## HfTiO4 (I41/a)
SevenNet-l3i5 (machine-learned potential) results
E_form: -3.27 eV per atom
experiment: HfTiO4 (orthorhombic alpha-PbO2 type, disordered, Pbcn): formation enthalpy -2034 kJ/mol (powder, 298 K, oxide-melt solution calorimetry with tabulated oxide enthalpies)

## Cd3S2Se (C2/m)
DFT-PBEsol results
E_form: -0.51 eV per atom

## AsTaO4 (Pc)
DFT-PBEsol results
E_form: -2.18 eV per atom

## K3B2Nb3O12 (P-62m)
DFT-PBEsol results
E_form: -2.60 eV per atom

## Sn3S5Se (R3)
PBEsol+D3(BJ) results
remark: doubtful: it includes the strain energy of another functional's geometry
E_form: -0.60 eV per atom

## wurtzite AlN (P63mc)
DFT (LDA) results
remark: doubtful: it includes the strain energy of another functional's geometry
E_form: -1.74 eV per atom
experiment: formation enthalpy -76.5 kcal/mol (298 K)

## PdAl2 (Fm-3m)
AM05 results
remark: doubtful: it includes the strain energy of another functional's geometry
E_form: -0.49 eV per atom

## AuAg9In2 (Cmmm)
DFT-r2SCAN results
E_form: -0.05 eV per atom

## W2Ta2S3Te4Se (P3m1)
DFT (LDA) results
remark: doubtful: it includes the strain energy of another functional's geometry
E_form: -0.49 eV per atom

## CsRbNaScF6 (F-43m)
revPBE results
E_form: -3.20 eV per atom

## Al3InGa2As6 (P1)
PET-OMat-S (machine-learned potential) results
E_form: -0.38 eV per atom

## PtPdSi2 (Pm)
AM05 results
remark: doubtful: it includes the strain energy of another functional's geometry
E_form: -0.70 eV per atom